β-HfMo2O8 in C2/c by HSE06 → theoretical band-gap energy 4.44 eV
rhombohedral BaSrSiO3(CN2) in R3c by PBE0 → theoretical band-gap energy 5.50 eV
tetragonal GaO (gallium oxide) in P42/m by DD-r2SCANH with spin-orbit coupling → theoretical band-gap energy 4.60 eV
orthorhombic RuI3 (ruthenium iodide) in Pmmn by HSE06 → theoretical band-gap energy 1.03 eV
rhombohedral Mg4GeS5 in R-3m by HSE06 → theoretical band-gap energy 2.21 eV
monoclinic Cd4SiAs4 in P21 by HSE06 → theoretical band-gap energy 0.46 eV
cubic Ag3Ge5As6 in I-43m by r2SCAN → theoretical band-gap energy 0.73 eV
tetragonal Ag2AlBO4 in I-4 by HSE06 → theoretical band-gap energy 2.48 eV
TaOCl3 in P42/mnm by HSE06 → theoretical band-gap energy 4.25 eV
orthorhombic B6TeO12 in Pnnm by HSE06 → theoretical band-gap energy 5.94 eV
hexagonal TlSr6Ag3Te14 (thallium strontium silver telluride) in P63/mcm by r2SCAN+rVV10 → theoretical band-gap energy 0.89 eV
trigonal Mo4Sb6Te17 in P312 by HSE06 → theoretical band-gap energy 0.74 eV
cubic CeTh7O16 (cerium thorium oxide) in Fm-3m by HSE06 → theoretical band-gap energy 3.74 eV
trigonal In2MoO6 (indium molybdenum oxide) in P321 by TASK → theoretical band-gap energy 2.76 eV
orthorhombic Hg2SnSe4 (mercury tin selenide) in P212121 by HSE06 → theoretical band-gap energy 0.93 eV
monoclinic Cs4Hg3ZnIn2Al2Te12 in C2/c by HSE06 → theoretical band-gap energy 2.00 eV
cubic Zn4SeS3 in P-43m by HSE06 → theoretical band-gap energy 2.95 eV
garnet Li3Sm3Te2O12 by HSE06 (remark: 4f levels left out) → theoretical band-gap energy 5.46 eV
monoclinic RuAsSe in P21/c by r2SCAN+rVV10 → theoretical band-gap energy 1.11 eV
BeZrN2 in P3m1 by HSE06 → theoretical band-gap energy 2.96 eV
orthorhombic NiPtO2 (nickel platinum oxide) in Pmna by r2SCAN+U → theoretical band-gap energy 0.89 eV
monoclinic LiBaIrF6 (lithium barium iridium fluoride) in P21/c by HSE06 → theoretical band-gap energy 4.76 eV
cubic Ba4Pt3Ge12Si4P4 in P-43n by HSE06 → theoretical band-gap energy 0.61 eV
rhombohedral Y2CSe in R-3m by HSE06 → theoretical band-gap energy 0.36 eV
rhombohedral K3LiFeH6 (potassium lithium iron hydride) in R-3c by HSE06 → theoretical band-gap energy 3.55 eV
monoclinic GaAlSnO5 (gallium aluminum tin oxide) in Cm by HSE06 → theoretical band-gap energy 4.30 eV
tetragonal Cd4SeS3 in I-42m by an optimally tuned hybrid with spin-orbit coupling → theoretical band-gap energy 2.35 eV
monoclinic Zn2SnSiN4 in Pc by HSE06 → theoretical band-gap energy 2.89 eV
monoclinic AuS (gold sulfide) in P21/c by r2SCAN+rVV10 → theoretical band-gap energy 0.40 eV
orthorhombic SrCuScTe3 (strontium copper scandium telluride) in Cmcm by r2SCAN+rVV10 → theoretical band-gap energy 0.47 eV
LaHfO2N in Pnma by DD-r2SCANH with spin-orbit coupling → theoretical band-gap energy 3.48 eV [experimental value: band gap = 3.35 eV]
tetragonal Li2AgTaTe4 (lithium silver tantalum telluride) in P-42m by HSE06 → theoretical band-gap energy 1.73 eV